First-principles data

Crystal & Symmetry & System & experimental value & Theory & Result \\
\hline
TiNb$_{2}$TaC$_{4}$ & P2/m, No. 10 & - & - & PBE & DOS within ~0.2 eV of E$_{F}$ 0.354 states/eV per atom \\
Ni$_{3}$Cu$_{3}$Sn$_{2}$ & Pmm2, No. 25 & +1% uniaxial strain along [001] & - & PBE & DOS within ~0.2 eV of E$_{F}$ 0.529 states/eV per atom \\
In$_{4}$YB$_{3}$N$_{8}$ & P3m1, No. 156 & - & - & PBEsol & V/N 12.1 Å³ per atom \\
ReWS$_{4}$ & P-3m1, No. 164 & on the lattice of TaWS4 & - & PBE+D3(BJ) & mean distance to the closest neighbouring atom 2.408 Å; average Re-site bond length (6 nearest neighbors) 2.394 Å \\
orthorhombic GeS & Pnma, No. 62 & - & smallest direct gap 1.7 eV (single crystal, 20 K, photoreflectance) & GW (G0W0 from PBEsol) & calculated lowest direct bandgap 1.750 eV \\
orthorhombic ZnSiN$_{2}$ & - & - & - & PBEsol & calculated lowest direct bandgap 3.624 eV \\
1T-SnSe2 & P-3m1 & - & smallest direct gap 1.97 eV (CdI2 type, single crystal, 77 K, allowed direct transitions, optical absorption edge) & HSE06@PBE & calculated lowest direct bandgap 1.451 eV \\
MnGa$_{2}$GeO$_{6}$ & P-6m2, No. 187 & - & - & PBEsol & length of lattice vector a 3.209 Å; cell length c 12.11 Å; crystallographic density D$_{x}$ 5.580 g/cm³; mean distance to the closest neighbouring atom 1.927 Å \\